Simulation summary

orthorhombic CoP was studied in HSEsol, where its incompressibility equals 225 GPa.

Within HSE06+D3, rock-salt AgBr (space group Fm-3m) is found to have an incompressibility of 48 GPa. Measurements on AgBr (Fm-3m) find a bulk modulus of 40.6 GPa (rock salt, 298 K, adiabatic, ultrasonic pulse).

chalcopyrite ZnGeP2 was studied in PBE0, where its incompressibility equals 84 GPa. When ZnGeP2 (I-42d) is measured, the bulk modulus is 79 GPa (energy-dispersive x-ray diffraction in a diamond anvil cell).

Within LAK, wurtzite ZnO is found to have an incompressibility of 148 GPa. Experiment gives ZnO (P63mc) a bulk modulus of 143 GPa (hexagonal, polycrystal, 293 K).

Within PET-OMat, Reuss's bound at 300 K, on a structure that the potential relaxed and DFT didn't, monoclinic CrNaSi2O6 (space group C2/c) is found to have an incompressibility of 112 GPa. As measured, CrNaSi2O6 (C2/c) has a bulk modulus of 127.5 GPa (single crystal, single-crystal X-ray P-V data to 9.28 GPa).

Within RPBE, Reuss's bound, as under hydrostatic pressure, orthorhombic BaV2O6·H2O (space group P212121) (remark: it relaxed far from the starting structure) is found to have an incompressibility of 12 GPa.

Within revTPSS, triclinic NaCaB5O6(OH)6·5H2O (space group P-1) is found to have an incompressibility of 31 GPa.

Within vdW-DF3-opt2, srebrodolskite (Fe2Ca2O5) is found to have an incompressibility of 128 GPa.

monoclinic EuPO4 (space group P21/c) was studied in revPBE, where its incompressibility equals 78 GPa. In the lab, it shows a bulk modulus of 127 GPa (polycrystal).

parascandolaite (MgKF3) was studied in r2SCAN, where its incompressibility equals 78 GPa. Experimentally, it has a bulk modulus of 75.1 GPa (adiabatic).

Within HSE06, CsCl-type CsI is found to have an incompressibility of 10 GPa. As measured, it has a bulk modulus of 12.2 GPa.

Within r2SCAN, dolomite CaMg(CO3)2 (space group R-3) is found to have an incompressibility of 101 GPa. In experiments on it, the bulk modulus is 90.7 GPa (dolomite, ordered, powder, 298 K, high-pressure synchrotron X-ray diffraction).

Within r²SCAN+rVV10, LiF (space group Fm-3m) is found to have an incompressibility of 80 GPa. Experimentally, it has a bulk modulus of 65 GPa (isothermal, static compression).

hexagonal Be (space group P63/mmc) (with r2SCAN cell and atomic positions) was studied in RPA, where its incompressibility equals 123 GPa. Experiment gives it a bulk modulus of 115 GPa (hcp, powder, 300 K, X-ray diffraction under compression).

defect stannite In2HgTe4 was studied in vdW-DF2, where its incompressibility equals 21 GPa. In experiments on it, the bulk modulus is 29.9 GPa (defect stannite, single crystal, 77 K, ultrasonic).

Within MS2, matlockite-type BaClF is found to have an incompressibility of 46 GPa. Experimentally, it has a bulk modulus of 44 GPa (single crystal, 298 K, ultrasonic pulse echo and Brillouin scattering).

akermanite MgCa2Si2O7 was studied in PBEsol, where its incompressibility equals 91 GPa. Experimentally, it has a bulk modulus of 93.5 GPa (powder, synchrotron X-ray diffraction).

antifluorite Na2S (with r2SCAN cell and atomic positions) was studied in RPA (remark: on PBEsol's orbitals, and not r²SCAN's), where its incompressibility equals 31 GPa. In experiments on it, the bulk modulus is 49.4 GPa (antifluorite).

Within r²SCAN+U, NaCl-type SmTe (4f electrons treated as valence) is found to have an incompressibility of 36 GPa. Experimentally, it has a bulk modulus of 40 GPa.

cubic Cr2NiO4 was studied in r²SCAN, Reuss's bound, as under hydrostatic pressure, where its incompressibility equals 181 GPa. When Cr2NiO4 (I41/amd) is measured, the bulk modulus is 183 GPa (powder, 300 K, synchrotron XRD in helium-loaded diamond-anvil cell).

rock-salt NaI was studied in PBE0, where its incompressibility equals 16 GPa. When NaI (Fm-3m) is measured, the bulk modulus is 17.9 GPa (4.2 K).

L12 AuCu3 (space group Pm-3m) was studied in r²SCAN+D3, where its incompressibility equals 173 GPa. Measurements on it find a bulk modulus of 152 GPa.

scheelite-type PbWO4 (space group I41/a) was studied in r²SCANh, where its incompressibility equals 77 GPa. In the lab, PbWO4 (I41/a) shows a bulk modulus of 64 GPa (single crystal, high-pressure single-crystal X-ray diffraction).

LiIn (space group Fd-3m) was studied in PBE+D3, where its incompressibility equals 40 GPa. Measurements on it find a bulk modulus of 39 GPa (NaTl type).